Calculated properties

At the GGA-PBEsol level, SrAg2Al2 in I4/mmm shows a formation energy per atom of -0.26 eV/atom. At the HISS+SOC level, the monoclinic AgBaSbSe3 (010) surface in P21/m (6.3 Å film) shows an E_vac − E_VBM of 4.96 eV. At the GGA-PBEsol level, a (001) slab of Sc2N (about 7 Å thick, with Al for the outermost Sc) shows a work function φ of 3.25 eV. At the HSE12 level, the orthorhombic CoZr3Ge2 (001) surface in Pnma (15.6 Å film) shows an average DOS within approximately ±0.2 eV of the Fermi level of 0.458 states/eV per atom. According to GGA-PBEsol, orthorhombic NiRhMg2Sb2 in Ibam has a formation energy per atom of -0.44 eV/atom. At the DFT-LDA level, the tetragonal Al2SiTe (110) surface in I-42d (10.5 Å film) shows an E_vac − E_VBM of 5.09 eV. At the GGA-PBEsol level, neutral gallium on the scandium site (Ga_Sc) (13-fold site) in hexagonal Ga2NiSc6 in P-62m (27-atom cell) (remark: doubtful) shows a total magnetization of the cell of 3.482 μB. According to PET-MAD-S 1.6 (machine-learned potential), monoclinic W4Ta2Ti in C2/m has an atomic volume of 16.6 A^3/atom. According to r²SCAN, neutral phosphorus on the selenium site (P_Se) in hexagonal Ti4C2PSe in P-6m2 (32-atom cell) has an average DOS within approximately ±0.4 eV of the Fermi level of 0.430 states/eV per atom. At the DFT-LDA level, a neutral missing molybdenum atom (v_Mo) (next to 1 S, 2 Se and 3 Te) in a sheet of ordered MoS0.5Se0.5Te (36-atom cell) (remark: doubtful: the moment doesn't fit the electron count, so bands are partly filled on this k-mesh) shows a total magnetization of the cell of 1.014 μB and a largest local spin magnetic moment μ_spin of 0.186 μB. At the MS-PBEl level, a neutral Sc-on-Ag antisite in Sc2AgSi2 in P4/mbm (30-atom cell) shows an average DOS within approximately ±0.4 eV of the Fermi level of 0.462 states/eV per atom. At the r2SCAN+SOC level, trigonal Al3N2As in P3m1 shows an average DOS within approximately ±0.4 eV of the Fermi level of 0.093 states/eV per atom. At the r2SCAN+SOC level, a neutral C interstitial in YTa2N4 in Cmcm (42-atom cell, from the pure elements) (remark: doubtful: it includes the strain energy of another functional's geometry) shows a defect formation energy of 2.67 eV. According to r²SCAN, a neutral missing nickel atom (v_Ni) in monoclinic NiHf2Si2 in C2/m (30-atom cell, from the pure elements) has a defect formation energy of 1.96 eV. At the DFT-LDA level, Pb substituting for Ga in GaAl2Sb3 in P2 (1 in 4) (remark: doubtful: it includes the strain energy of another functional's geometry) shows a substitutional energy of 1.06 eV. At the r²SCAN level, a neutral boron interstitial (B_i) in tetragonal CoRu2Cr in P4/mmm (32-atom cell) (remark: doubtful) shows an average DOS within approximately ±0.4 eV of the Fermi level of 0.953 states/eV per atom, an electron spin polarization in an energy window around EF of -19.78 %, a total magnetization of the cell of 2.125 μB and a largest local spin magnetic moment μ_spin of 2.543 μB. As measured, W (Im-3m) has a longitudinal speed of sound of 5174 m/s, a transverse speed of sound of 2.9 km/s and a Debye temperature of 400 K (compiled low-temperature limit). According to SevenNet-0 (machine-learned potential), cubic W in Im-3m has a longitudinal sound speed in the polycrystalline material of 4.266 km s⁻¹, a polycrystalline shear wave velocity of 1.291 km s⁻¹ and a ΘD (elastic) of 173.0 K. According to r²SCAN, a neutral missing arsenic atom (v_As) (site 7 of 7) in monoclinic ordered Ga0.375Al0.625P0.125As0.875 in Pm (32-atom cell) (remark: doubtful) has a total magnetization of the cell of 1 μB. At the GGA-PBEsol level, tetragonal ZnRh2Ir in I4/mmm shows an average DOS within approximately ±0.4 eV of the Fermi level of 0.829 states/eV per atom. At the MACE-MPA-0 (machine-learned potential) level, monoclinic ordered TaPbSe1.5S0.5 in Cm shows a highest Gamma-point phonon wavenumber of the calculated cell of 325.0 cm^-1 and an alloy formation enthalpy from the P63/mmc parent compounds TaPbSe2 and TaPbS2 of 3.837 meV atom⁻¹. At the WC level, a substitutional zinc impurity at the silver site (Zn_Ag) in tetragonal AgLa3Mg2 in P4/mmm (1 in 4) (remark: doubtful: it includes the strain energy of another functional's geometry) shows a substitutional energy of 0.11 eV. At the GGA-PBEsol level, neutral germanium on the indium site (Ge_In) in trigonal InBaGe in P3m1 (27-atom cell, from the pure elements) shows a defect formation energy of 0.03 eV. According to PET-OMat-S (machine-learned potential), the (001) surface of Zr2Pd2Au in Cmcm (9.7 Å film) has a specific surface energy of 1.33 J/m². According to GGA-PBEsol, orthorhombic Cu4CdCaO6 in Pmm2 has an average DOS within approximately ±0.4 eV of the Fermi level of 0.290 states/eV per atom and an alloy formation enthalpy from the Pmmn parent compounds CaCu2O3 and CdCu2O3 of 1.644 meV atom⁻¹. According to HSE, a substitutional chlorine impurity at the selenium site (Cl_Se) (site 2 of 2) in triclinic IrLa6P2Se3 in P-1 (1 in 9) has a substitutional energy of 0.58 eV. According to GGA-PBEsol, tetragonal ordered KNaSe0.5Te0.5 in P4mm has a lattice parameter along the a axis of 4.831 Å, a c of 7.990 Å, a theoretical density of 2.946 g cm⁻³, a nearest-neighbor distance averaged over all atoms of 3.108 Å and an average distance d_avg from K to the 9 nearest atoms of 3.611 Å. According to GGA-PBEsol, Ca2Cu2Si in C2/c has an average DOS within approximately ±0.2 eV of the Fermi level of 0.360 states/eV per atom, a Hill shear modulus of 32.11 GPa, a Young's modulus (Voigt–Reuss–Hill average) of 82.29 GPa, a Poisson's ratio (Voigt–Reuss–Hill average) of 0.282, a longitudinal sound speed in the polycrystalline material of 5.071 km s⁻¹ and a polycrystalline shear wave velocity of 2.796 km s⁻¹. At the rVV10 level, Se substituting for Br (site 3 of 3) in Sc2H2ClBr3 in P3m1 (1 in 12) (remark: doubtful: the moment doesn't fit the electron count, so bands are partly filled on this k-mesh) shows a total magnetization of the cell of 0.863 μB and a largest local spin magnetic moment μ_spin of 0.323 μB. At the HSE level, an atomically thin sheet of orthorhombic ReWS4 in Pmmn (3 layers) shows a work function φ of 4.32 eV. According to HSE, the tetragonal ordered In0.4Ga0.4Al0.2As (100) surface in I-4m2 (6.2 Å film) has a calculated smallest direct gap of 1.334 eV. At the r2SCAN+rVV10 level, the cubic AlPdIrZr (110) surface in F-43m (4.5 Å film) shows a calculated bandgap of 0.00 eV. According to GGA-PBEsol, a substitutional aluminum impurity at the zinc site (Al_Zn) in CsCl-type ZnY (1 in 16) has an average DOS within approximately ±0.4 eV of the Fermi level of 0.890 states/eV per atom.